Simulation summary

When SnGe2SiO8 (Pmmm) is calculated with PBE0@PBE, the calculated smallest direct gap is 3.716 eV.
When ordered Ge0.2Si0.8 (R3m) is calculated with GGA-PBEsol, the mean atomic volume is 20.5 Å^3/atom.
When the zinc oxide ZnO (P42/mnm) is calculated with SevenNet-l3i5+D3(BJ) (machine-learned potential), the VRH shear modulus G is 28.21 GPa, the isotropic Young's modulus in the Voigt–Reuss–Hill (VRH) scheme is 78.60 GPa and the relative energy vs. the wurtzite polymorph is 35.59 meV/atom. Experiment gives ZnO (P63mc) a shear modulus of 47 GPa and a Young's modulus of 123.5 GPa (bulk reference value, conventional grain size).
When vacancy-ordered double perovskite Cs2SnI6 is calculated with GGA-PBEsol, the mean atomic volume is 42.8 Å^3/atom. As measured, Cs2SnI6 (Fm-3m) has a volume of 43.67 Å³/atom (293 K, diffraction).
When MgSiO3 (R32) (-2.4% [1-100] uniaxial strain) is calculated with PBEsol+D3, the effective mass of electrons is 0.37 m_e.
We ran GGA-PBEsol on ordered Mg0.8Cd0.2O (I4/mmm) (in the unit cell of Mg4ZnO5) and found that its calculated smallest direct gap is 3.495 eV.
We ran r²SCAN on Ni4SiO7 (P63) and found that its largest atomic spin magnetic moment is 1.650 μ_B.
When the lanthanum scandium nitride La3Sc2N5 (C2/m) (at p = 1.5 GPa) is calculated with GGA-PBEsol, the calculated bandgap is 0.00 eV.
We ran GGA-PBE on ordered Zr0.2Ti0.8N (I4/m) and found that its a is 6.841 angstrom, its lattice constant c is 4.347 angstrom, its crystallographic density Dx is 5.759 g/cm³, its nearest-neighbor distance averaged over all atoms is 2.104 angstrom, its shortest center-to-vertex distance in the Ti coordination polyhedron is 2.086 angstrom and its longest Ti bond length in the first coordination shell is 2.187 angstrom.
When Cd6Se5Te (P3m1) is calculated with r²SCAN, the formation energy is -0.72 eV per atom.
When SbNb2AsO10 (Pm) (+2.4% biaxial strain in the (001) plane) is calculated with BLYP (remark: doubtful), the near-Fermi-level density of states (DOS, window half-width ≈ 0.4 eV) is 0.106 states/eV per atom.
We ran LDA+U on MnCl2 (C2/m) (+2.25% shear strain between [100] and [010]) and found that its total magnetic moment per atom is 0.00 μB/atom.
When the zinc iridium arsenide ZnIrAs2 (R3m) is calculated with GGA-PBEsol, the near-Fermi-level density of states (DOS, window half-width ≈ 0.2 eV) is 0.433 states/eV per atom and the ⟨vF⟩ is 5.654 10⁵ m/s.
When the indium gallium aluminum nitride InGaAl2N4 (I-4) is calculated with GGA-PBEsol, the mean atomic volume is 11.8 Å^3/atom.
When the tungsten oxide WO3 (P-421m) is calculated with revPBE, the formation energy is -2.02 eV per atom. When WO3 (P21/c) is measured, the formation enthalpy is -2.17 eV/atom.
We ran LDA on SnI4 (P-43m) and found that its mean atomic volume is 40.2 Å^3/atom. In the lab, SnI4 (Pa-3) shows a volume of 46.07 Å³/atom (diffraction).
We ran PBE+D3(BJ) on Sn2Re2S7Se (P3m1) (+1% (0001) biaxial strain) and found that its (0001) out-of-plane strain is -0.385 %.
When Ca2Ni3O5 (Immm) is calculated with CHGNet 0.3.0 (machine-learned potential) (remark: without LO-TO splitting), the highest-frequency Γ mode without LO–TO splitting is 503 cm-1.
We ran r2SCAN0 on Sc2InBN4 (Cmmm) (remark: doubtful: the step to a band edge, which was taken from another method's bands, may not hold here) and found that its calculated smallest direct gap is 2.478 eV.
When FePI (Pmn21) (+1% [010] uniaxial strain) is calculated with GGA-PBEsol, the ΔE vs. the undeformed cell is 0.449 meV/atom and the σ (uniaxial, tension positive) is 0.879 GPa.
When Cu6MnO8 (R-3m) is calculated with PW91, the total magnetic moment per atom is 0.19 μB/atom.
When InGaAlAs3 (P3m1) (-4.5% biaxial strain in the (0001) plane, other dimensions held) is calculated with B3LYP, the calculated smallest direct gap is 1.263 eV.
We ran PET-MAD-S 1.6 (machine-learned potential) on the barium tantalum oxide BaTaO3 (Pm-3m) and found that its bulk modulus is 177 GPa.
We ran LDA on MoReS2Te2 (P-6m2) (at p = 1.5 GPa) and found that its near-Fermi-level density of states (DOS, window half-width ≈ 0.2 eV) is 0.385 states/eV per atom.
When Rb2NiTe2 (Immm) (+1% uniaxial strain along [010]) is calculated with PBE0, the calculated smallest direct gap is 2.900 eV.
We ran GGA-PBE on ordered Sc0.5Al0.5N (Pmmn) and found that its calculated smallest direct gap is 0.870 eV.
We ran r²SCAN on NiFe intermetallic (Pm-3m) and found that its near-Fermi-level density of states (DOS, window half-width ≈ 0.2 eV) is 1.287 states/eV per atom, its ⟨vF⟩ is 3.214 10⁵ m/s, its spin polarisation near the Fermi level is -79.20 % and its largest atomic spin magnetic moment is 3.051 μ_B. Measurements on Fe0.5Ni0.5 (alloy, Fm-3m) find an ordered moment of 2.6 μB (for Fe, neutron diffraction and magnetometry).
We ran HSE06 on the scandium indium gallium oxide ScInGa2O6 (P-3m1) (-1% (0001) biaxial strain) and found that its calculated smallest direct gap is 4.044 eV.
We ran PET-MAD-S 1.6 (machine-learned potential) on the rubidium gold gallium hydride Rb2AuGaH6 (Fm-3m) and found that its lowest optical-branch frequency at the BZ center (negative for an imaginary mode) is -892.3 cm-1.
We ran Stillinger-Weber (force field) on HgCd5Se2Te4 (P3m1) and found that its elastic constant C44 is 19.23 GPa, its Hill-averaged Poisson ratio is 0.299, its isotropic aggregate VP is 3.446 km/s, its aggregate shear-wave velocity VS is 1.844 km/s and its Debye temperature from elastic wave velocities is 193.5 K.
When the strontium titanium oxide SrTiO3 (P4mm) is calculated with GGA-PBEsol, the formation energy is -3.28 eV per atom. Measurements on SrTiO3 (Pm-3m) find a formation enthalpy of -400.9 kcal/mol (298 K).
We ran MACE-MPA-0 (machine-learned potential) on MgSc intermetallic (Pm-3m) (in the unit cell of MgEr) (remark: without LO-TO splitting) and found that its highest-frequency Γ mode without LO–TO splitting is 196 cm-1.